First-principles data

[rev-vdW-DF2] LaPd2GaGe (P4/nmm), (100) surface, 6.5 Å film (remark: doubtful: it includes the strain energy of another functional's geometry): surface energy = 1.3 J/m2
[r2SCAN] Ca2Pt2Pd2P3 (I-4m2), Pd(P)^{×} (4-fold site), 36-site supercell: density of states within about 0.4 eV of the Fermi level = 0.362 states/eV per atom
[r2SCAN] Pt2Al, (100)-cut slab, thickness of about 11 Å, with substitution of the outermost Pt by Pd: work function = 4.4 eV
[LDA] NbMo (Pm-3m) (remark: doubtful: it includes the strain energy of another functional's geometry): energy of formation = -0.1 eV/atom
[SCAN+rVV10] Li2RuBr6 (P-31m): density of states within about 0.2 eV of the Fermi level = 0.596 states/eV per atom, spin polarisation near the Fermi level = -100 %, largest spin moment on one atom = 1.382 μB
[LDA] CaGaBSnO6 (R3): mean electron mass = 0.45 m_e
[HISS] (101)-oriented RhPt4Al5 surface (P4/m), 11.3 Å thick film: density of states within about 0.2 eV of the Fermi level = 0.252 states/eV per atom
[r2SCAN] CuGeAsS (R3m), Si(Ge), substitution level 1/13: density of states within about 0.4 eV of the Fermi level = 0.091 states/eV per atom
[r2SCAN] Ir4Bi4TeS3 (R3): volume = 21 Å³/atom
[BEEF-vdW] (110)-oriented Ti3Mo2Pt surface (P4/mmm), 4.4 Å thick film (remark: doubtful: it includes the strain energy of another functional's geometry): surface energy = 2.2 J/m2
[PET-OMat-S (machine-learned potential)] Sr4Zn (I4/mmm): bulk modulus = 14 GPa
[r2SCAN] YTi2Co2 (I4/mmm), Ni(Co), substitution level 1/10: density of states within about 0.4 eV of the Fermi level = 0.759 states/eV per atom
[HSE03] (10-10)-oriented Mg5Bi surface (R32), 9.6 Å thick film: calculated band gap = 0.0 eV
[r2SCAN] Mn3Co4Si (I4/mmm), Al substituting for Si, 1 in 4: substitution energy = 0.5 eV
[r²SCAN+SOC] (100)-oriented YAgS2 surface (P2/m), 19.4 Å thick film: ionization energy = 5.1 eV
[MS-B86bl] Sc4GeCBi (P2_1/m), Au(Bi), substitution level 1/4: density of states within about 0.4 eV of the Fermi level = 0.395 states/eV per atom
[r²SCAN+D3(BJ)] Ra2TlTaO6 (Fm-3m) (remark: doubtful): hole mass (harmonic mean over directions) = 0.745 m_e
[r2SCAN] ferruccite (sodium fluoroborate) (Cmcm), (100) face, 3.4 Å thick film: electron affinity = 1.0 eV
[LDA] Sc2ZnO4 (Fd-3m), In substituting for Zn, 1 in 4 (remark: doubtful: it includes the strain energy of another functional's geometry): substitution energy = 1.5 eV
[PBEsol] Au3Cu (P6_3/mmc): volume = 16 Å³/atom; vs measured: Au3Cu (Pm-3m): volume 15.76 Å³/atom (diffraction)
[rVV10] 1T-hafnium ditelluride, Pd(Hf), substitution level 1/9: substitution energy = 2.1 eV
[HSE06+D3(BJ)] tetradymite-type Sb2SeTe2, P(Te), substitution level 1/14: calculated widest gap near the Fermi level = 0.407 eV, calculated gap between filled and empty levels = 0.000 eV; vs measured: undoped Sb2SeTe2 (R-3m): band gap 0.34 eV (296 K, optical transmission)
[r2SCAN] (100)-oriented Lu2TlF7 surface (Cmmm), 13.7 Å thick film: calculated smallest direct gap = 5.837 eV
[SevenNet-0 (machine-learned potential)] (001)-oriented Ir2O2F3 surface (C2/c), 10.8 Å thick film: surface energy = 0.9 J/m2
[PET-OMAD-S (machine-learned potential)] Ge7Si4C (Cm), H(i)^{×}, 36-atom cell, μi = μi(pure element): defect formation energy = -0.6 eV
[r²SCAN+rVV10] 1T-titanium diselenide, Ir(Ti), substitution level 1/9: lattice constant a = 3.514 Å, lattice constant c = 6.110 Å, mean distance from the doped site to its 6 nearest neighbours = 2.531 Å, change in volume per atom = -1.176 %
[HISS] V2Rh9Al (P4/mmm), Va(V)^{×}, 48-site supercell: density of states within about 0.4 eV of the Fermi level = 0.520 states/eV per atom
[r2SCAN] CuTiGe (P6_3mc): lattice constant a = 4.091 Å, lattice constant c = 5.935 Å
[LAK] (110)-oriented KNa2P surface (Fm-3m), 10.1 Å thick film (remark: doubtful: it includes the strain energy of another functional's geometry): surface energy = 0.4 J/m2
[rMS-RPBEl] (100)-oriented Cs2SnBrI3 surface (Immm), 14.4 Å thick film: ionization energy = 4.4 eV
[PBEsol] In3Ga3S8 (Imm2), Va(In)^{×} (6-fold site), 28-atom cell, μi = μi(pure element): defect formation energy = 0.5 eV
[Stillinger-Weber (force field)] Hg2Zn3Te5 (R3m): shear modulus (Hill average) = 17.75 GPa, Young's modulus (Hill average) = 47.49 GPa, elastic constant C11 = 79.33 GPa, elastic constant C12 = 38.48 GPa, elastic constant C13 = 33.35 GPa, elastic constant C33 = 71.44 GPa